Calculated properties

Ni5PdSn2 in I4/mmm | PET-OMAD-S (machine-learned potential) | volume 13 Å³ per atom
AlCuTa in No. 74 | r2SCAN+D3(BJ) | volume 14 Å³ per atom
SnCdN2 in No. 122 | LAK | volume 16 Å³ per atom
SnLi2I4 in No. 12 | SCAN | volume 37 Å³ per atom
SnMo2S2Se4 in No. 156 | optB88-vdW | volume 22 Å³ per atom
Na3AsS4 in Pmn21 | PET-MAD-S 1.6 (machine-learned potential) | volume 27 Å³ per atom
zincblende MgTe | AFQMC | volume 33 Å³ per atom; vs experiment: MgTe (P63mc): volume 32.42 Å³/atom (diffraction)
Heusler Ga2RhLi | r²SCAN | volume 14 Å³ per atom; vs experiment: volume 13.55 Å³/atom (diffraction)
PbSiGe6 in No. 82 | SevenNet-l3i5 (machine-learned potential) | volume 25 Å³ per atom
α-MoB2 | HSE06 | volume 9 Å³ per atom; vs experiment: volume 8.14 Å³/atom (diffraction)
Ga5NiCoLa in No. 44 | HSE06 | volume 17 Å³ per atom
ordered In0.25Ga0.5Al0.25P in No. 25 | SCAN | volume 22 Å³ per atom
PtV3N in No. 221 | r²SCAN | volume 12 Å³ per atom
Sr4ZnIn in P4/mmm | optB88-vdW | volume 38 Å³ per atom
CaNi2AgZn2 in P-3m1 | r²SCAN | volume 17 Å³ per atom
RhBr3 in No. 12, at 2 gigapascals | LDA | volume 23 Å³ per atom